DFT results

According to r2SCAN, Heusler TiFe$_{2}$Sn (Fm-3m, no. 225) (+2.25% shear strain between [001] and [110]) has a calculated band gap of 0.3 eV. At the PBEsol level, Ta$_{5}$NbN$_{6}$ (Cm, no. 8) shows a calculated band gap of 0.0 eV. At the PBE+D3(BJ) level, Bi4O4Cl3Br (Amm2) (-3% biaxial strain in the (001) plane) shows a calculated band gap of 2.7 eV. At the WC level, HfTaN$_{2}$ (P-6m2, no. 187) shows a calculated band gap of 0.0 eV. At the r2SCANh level, beta-Mg$_{3}$As$_{2}$ shows a calculated band gap of 1.8 eV. In experiments on Mg3As2 (cubic, Ia-3), the band gap is 2.6 eV. At the GW (G₀W₀@PBE) level, BaTiO3 (Amm2) shows a calculated band gap of 3.9 eV. In the lab, BaTiO3 (perovskite) shows a band gap of 3.2 eV (approximate, undoped). According to PBEsol, Ti$_{2}$O$_{3}$ (R3m, no. 160) has a calculated band gap of 0.0 eV. In experiments on Ti2O3 (corundum, R-3c), the band gap is 0.2 eV (298 K). According to GW (G₀W₀@PBEsol), ZrTiO$_{4}$ (P-4m2, no. 115) has a calculated band gap of 4.0 eV. When ZrTiO4 (alloy, Pbcn) is measured, the band gap is 3.65 eV (diffuse reflectance at room temperature). At the HSE06@PBE level, Ga$_{2}$AlP$_{3}$ (Cmc2$_{1}$, no. 36) (Cmc21 order with 33% unlike pairs) shows a calculated band gap of 2.3 eV. At the PBEsol level, IrMoO$_{5}$ (Amm2, no. 38) (+2.4% biaxial strain in the (001) plane) shows a calculated band gap of 0.0 eV. At the optB88-vdW level, Sn2HfGeSi2N8 (Cm) shows a calculated band gap of 1.2 eV. At the PBEsol level, TaNb$_{5}$C$_{6}$ (P-6m2, no. 187) shows a calculated band gap of 0.0 eV. According to PBEsol+U+D3(BJ), Bi$_{2}$RuVO$_{6}$ (P4/mmm, no. 123) (at 12 GPa) (remark: doubtful) has a calculated band gap of 0.0 eV. At the LDA level, PdNi2Si3 (P4mm) shows a calculated band gap of 0.0 eV. According to RPBE, CuVTeSe (Pmm2, no. 25) has a calculated band gap of 0.0 eV. At the HSE06@PBE level, otavite (CdCO$_{3}$) (R-3c, no. 167) shows a calculated band gap of 4.4 eV. At the GW (G₀W₀@PBEsol) level, BaAl$_{2}$ZrO$_{6}$ (P4/mmm, no. 123) shows a calculated band gap of 3.1 eV. According to vdW-DF, ZnSiSb2 (P4/mmm) (on the lattice of ZnSiBi2) has a calculated band gap of 0.0 eV. At the PBE level, In$_{2}$Ga$_{3}$AlN$_{6}$ (P3m1, no. 156) shows a calculated band gap of 0.5 eV. At the HSE06@PBE level, Ba$_{2}$HfPbO$_{6}$ (P4/mmm, no. 123) (+0.75% biaxial strain in the (001) plane) (remark: doubtful: the step to a band edge, which was taken from another method's bands, may not hold here) shows a calculated band gap of 2.0 eV. According to PBE, Fe3CoNi2 (C2/m) (+3% biaxial strain in the (001) plane, other dimensions held) has a calculated band gap of 0.0 eV. According to GW (G₀W₀@PBE), CdZnSeTe (Pmm2) (+2% biaxial strain in the (001) plane) has a calculated band gap of 1.5 eV. At the PBE0 level, Al$_{2}$AsSb (P-4m2, no. 115) shows a calculated band gap of 2.6 eV. At the PBEsol level, Ba2ZrPbO6 (I4/m) shows a calculated band gap of 2.2 eV.